Simulation summary

1. Li2Ag4CoO4 [#137]: DFT (r2SCAN) magnetic moment 0.29 μB/atom
2. NaCl-type cerium monotelluride: PW91 magnetic moment 0.57 μB/atom
3. Sr2FeVO6 [#123]: DFT-PBE magnetic moment 0.32 μB/atom
4. Mn4Co3AgO12 [#148]: DFT (r2SCAN) magnetic moment 1.00 μB/atom
5. NaBaFeF6 [#163]: PBE+U magnetic moment 0.56 μB/atom
6. Sr2HfFeO6 [#123]: DFT-PBEsol (remark: doubtful) magnetic moment 0.28 μB/atom
7. Nb2WCrN4 [#38], +2% (001) biaxial strain, out-of-plane dimension fixed: DFT-PBEsol magnetic moment 0.20 μB/atom
8. Fe2Co3Ni3 [Pmmm]: DFT-PBE magnetic moment 1.48 μB/atom
9. Lu3Mn3Ga2Si [#174], ferromagnetic order: PW91 magnetic moment 0.83 μB/atom
10. PrBi2O4I [#123], at a pressure of 16 GPa: PBE+U magnetic moment 0.25 μB/atom
11. FeCo4 [#12], uniaxial strain ∥ [100]: +3%, transverse dimensions constant: DFT-PBEsol magnetic moment 1.81 μB/atom; vs experimental value: unstrained Fe0.2Co0.8 (alloy): saturation moment per atom = 1.95 μB
12. Ti2Ta2Ni2C [#119]: DFT-PBE magnetic moment 0.00 μB/atom
13. CrNbO2S2 [#65]: DFT-PBE magnetic moment 0.46 μB/atom
14. MnHgSSe [P3m1], at 2 GPa: RPBE magnetic moment 1.24 μB/atom
15. D022 VPt3 [I4/mmm], -3% uniaxial strain along [110], other dimensions held: optB88-vdW magnetic moment 0.13 μB/atom; vs experimental value: unstrained VPt3 (I4/mmm): saturation moment per atom = 0.025 μB (4.2 K, high-field magnetization to 150 kOe)
16. La2ScFeO6 [Pm]: HSEsol magnetic moment 0.50 μB/atom
17. Li3Co2NiO6 [#12], +1.6% (001) biaxial strain: DFT (r2SCAN) (remark: doubtful: the run may have ended in a false, metastable or unconverged electronic or spin state) magnetic moment 0.66 μB/atom
18. CoNi3Cu2Sn2 [#6]: DFT-PBEsol magnetic moment 0.05 μB/atom
19. Ca2TiRuO6 [#87]: DFT (r2SCAN) magnetic moment 0.20 μB/atom
20. PdCoOSe [#160], at the lattice parameters of PdCoOTe: DFT-PBEsol magnetic moment 0.57 μB/atom
21. Sr2TiMoO6 [#87], +2% (110) biaxial strain, out-of-plane dimension fixed: hybrid DFT (HSE06) magnetic moment 0.20 μB/atom
22. CsCl-type MnAu: WC magnetic moment 0.00 μB/atom
23. Fe7Pt [#229], at the lattice parameters of Fe7Co: LAK magnetic moment 2.52 μB/atom
24. Sr3SbFeO6 [#167]: PBE+U magnetic moment 0.42 μB/atom
25. awaruite (Ni3Fe): WC magnetic moment 1.20 μB/atom; vs experimental value: saturation moment per atom = 1.2 μB (Cu3Au type, 0 K, ordered state)
26. Sr5Mn2BiO10 [#139]: DFT (r2SCAN) magnetic moment 0.39 μB/atom
27. MgMnF4 [#65], uniaxial strain ε = +3% along [010]: BLYP+U magnetic moment 0.83 μB/atom
28. Cr6CoCu [#187]: DFT (r2SCAN) magnetic moment 0.20 μB/atom
29. RbFeCl3 [#194], +2% (0001) biaxial strain, out-of-plane dimension fixed: DFT (LDA) magnetic moment 0.80 μB/atom
30. Sr2FeB2O6 [#14]: PBE+U magnetic moment 0.36 μB/atom
31. Ba2MnFeO6 [#123]: DFT (LDA) magnetic moment 0.64 μB/atom
32. FeNiBi2 [Cmmm], -1.2% uniaxial strain along [100]: DFT-PBEsol magnetic moment 0.62 μB/atom